{"compound": "sinoite (disilicon dinitride oxide)", "method": "RPBE", "cell volume per atom [Å³ per atom]": 12.4, "measured": "volume 11.82 Å³/atom (diffraction)"}
{"compound": "ReSSe", "space_group": "P-3m1, #164", "method": "DFT (LDA)", "D(E) averaged from about 0.2 eV below to about 0.2 eV above EF [states/eV per atom]": 0.605}
{"compound": "K2PtC2", "space_group": "P-3m1", "system": "+1% uniaxial strain along [11-20]", "method": "PET-OMat-S (machine-learned potential)", "E_strain [meV atom⁻¹]": 0.236, "uniaxial stress σ (positive in tension) [GPa]": 0.300}
{"compound": "rock-salt strontia", "space_group": "Fm-3m, #225", "system": "-1% uniaxial strain along [001]", "method": "SCAN", "E_strain [meV atom⁻¹]": 0.966, "uniaxial stress σ (positive in tension) [GPa]": -1.765}
{"compound": "In3GaScN5", "space_group": "R3m", "method": "BLYP", "remark": "doubtful: it includes the strain energy of another functional's geometry", "E_form [eV per atom]": -0.43}
{"compound": "ZnSe", "space_group": "F-43m", "system": "on the lattice of ZnS", "method": "HSE06@PBE", "calculated minimum direct band gap [eV]": 3.138, "measured": "unstrained ZnSe (wurtzite, P63mc): band gap 2.8 eV (300 K, direct)"}
{"compound": "fluorite magnesium difluoride", "space_group": "Fm-3m, #225", "system": "-1% uniaxial strain along [110]", "method": "rSCAN", "lowest q = 0 optical phonon frequency ν_opt (minus sign if imaginary) [cm-1]": 252.7}
{"compound": "rock-salt gallium(III) nitride", "space_group": "Fm-3m, #225", "method": "DFT-PBE", "Hill shear modulus [GPa]": 139.3, "Young's modulus (Voigt–Reuss–Hill average) [GPa]": 340.9, "C11 [GPa]": 311.9, "C12 [GPa]": 152.5, "C44 [GPa]": 202.3, "measured": "GaN (P63mc): Young's modulus 308 GPa (single crystal); GaN (hexagonal, P63mc): shear modulus 121 GPa (Voigt average of measured single-crystal stiffnesses)"}
{"compound": "cuprous bromide (CuBr)", "system": "2D sheet", "method": "GFN1-xTB (tight binding)", "remark": "doubtful", "hole effective mass (harmonic mean over directions) [m_0]": 5.347}
{"compound": "HfN2Zr", "space_group": "P4/mmm, #123", "system": "+2% uniaxial strain along [100], other dimensions held", "method": "DFT-r2SCAN", "calculated band-gap energy [eV]": 0.00}
{"compound": "HgSeTe7Zn7", "space_group": "Pm, #6", "system": "+1% uniaxial strain along [001]", "method": "DFT-PBE", "cell volume per atom [Å³ per atom]": 29.8}
{"compound": "Cs2F6FeRb", "space_group": "Fm-3m, #225", "method": "PBE+U", "a-axis lattice constant [angstrom]": 9.384}
{"compound": "CuIr", "space_group": "P-6m2, #187", "system": "+2.25% biaxial strain in the (0001) plane, other dimensions held", "method": "DFT-PBEsol", "remark": "without LO-TO splitting", "highest phonon wavenumber at q = 0 (without LO–TO splitting) [cm-1]": 232}
{"compound": "HLiNbO6Ta", "space_group": "R3, #146", "method": "DFT-PBE", "remark": "doubtful", "electron effective mass [m_0]": 1.74}
{"compound": "Al2N4ScY", "space_group": "R-3m, #166", "method": "DFT-PBEsol", "cell volume per atom [Å³ per atom]": 10.5}
{"compound": "BaFe2S4", "space_group": "P6_322, #182", "system": "+1% uniaxial strain along [11-20]", "method": "DFT-PBEsol", "maximum spin magnetic moment on a single atom [Bohr magnetons]": 2.713, "E_strain [meV atom⁻¹]": 0.273, "uniaxial stress σ (positive in tension) [GPa]": 0.387}
{"compound": "GaN6Y5", "space_group": "Amm2, #38", "method": "PET-MAD-S 1.6 (machine-learned potential)", "E_form [eV per atom]": -1.57}
{"compound": "CaSnHf2O6", "space_group": "P4/mmm", "method": "SevenNet-l3i5 (machine-learned potential)", "E_form [eV per atom]": -2.84}
{"compound": "AgCuIn", "space_group": "I4mm, #107", "method": "DFT (LDA)", "cell volume per atom [Å³ per atom]": 16.1}
{"compound": "stannic oxide (SnO2)", "space_group": "Fd-3m, #227", "method": "r2SCAN+D3(BJ)", "calculated minimum direct band gap [eV]": 2.636, "measured": "SnO2 (P42/mnm): band gap 3.5 eV (n-type electrode)"}
{"compound": "HfO6Pb2Ti", "space_group": "I4mm, #107", "system": "at 5 GPa", "method": "optB88-vdW", "cell volume per atom [Å³ per atom]": 13.1}
{"compound": "Ga2Ge2Te5", "space_group": "P-3m1, #164", "method": "rVV10", "cell volume per atom [Å³ per atom]": 28.5}
{"compound": "beta-titanium", "method": "revPBE", "cell volume per atom [Å³ per atom]": 17.7, "measured": "volume 17.68 Å³/atom (298 K, diffraction)"}
{"compound": "trirutile cobalt(II) tantalate", "system": "+1.5% uniaxial strain along [100]", "method": "RPBE", "magnetic moment per atom [μB/atom]": 0.33}